| formula | space group | case | functional | remark | E_vac − E_CBM [eV] | experiment |
|---|---|---|---|---|---|---|
| zinc-blende AlP | F-43m | (110) surface, 5.8 Å film | PBE+D3(BJ) | - | 5.16 | - |
| rhombohedral GeBiSbTe4 | R3m, no. 160 | 2D form, 1 monolayer | HSE06 | doubtful | 4.18 | - |
| β-Ga2O3 | C2/m | (100) surface, 6.0 Å film | PBEsol | - | 4.82 | electron affinity = 4 eV (single crystal, (100) face, photoemission spectroscopy) |
| MgGeSi2O6 | R3 | sheet, 1 layer | MS2 | doubtful | 0.77 | - |
| hexagonal ordered InSe0.5S0.5 | P6_3mc, no. 186 | 2D form, layer count 2 | r²SCAN+D3(BJ) | doubtful | 4.71 | - |
| orthorhombic perovskite SZO | Pnma, no. 62 | (100) face, 8.7 Å slab | PBEsol | - | 2.34 | - |
| t-hafnia | - | (100) face, 3.6 Å slab | HSE06@PBE | - | 1.69 | HfO2 (phase not stated): electron affinity = 2.5 eV |
| rhombohedral ordered Sn0.5Ge0.5Se0.5Te0.5 | R3m, no. 160 | (11-20) face, 6.3 Å slab | PBEsol | - | 4.22 | - |
| trigonal titania | P3_221, no. 154 | (10-11) face, 7.8 Å slab | PBEsol | - | 4.50 | TiO2 (phase not stated): electron affinity = 3.9 eV |
| NiVTe4 | P21/m | (010) surface, 7.2 Å film | PBEsol | - | 4.66 | - |
| tetragonal tungsten(VI) oxide | P4/ncc, no. 130 | (100) face, 8.0 Å slab | PBE | - | 6.70 | WO3 (P21/c): electron affinity = 6.4 eV |
| monoclinic ordered MoS1.5Se0.5 | Pm, no. 6 | 2D form, layer count 2 | rVV10 | doubtful | 5.03 | - |
| LuTlPI | R3m | sheet, 3 layers | PBEsol | doubtful | 4.82 | - |
| hexagonal ordered Si0.5Ge0.5 | P6_3mc, no. 186 | (10-10) face, H-passivated thin film, t = 10.2 Å | r2SCAN | - | 3.58 | - |
| monoclinic PbSn2O3 | P2_1/m, no. 11 | (010) face, 7.9 Å slab | PBEsol | - | 3.52 | - |
| beta-gallium(II) sulfide | - | 2D form, layer count 3 | LDA | - | 4.10 | - |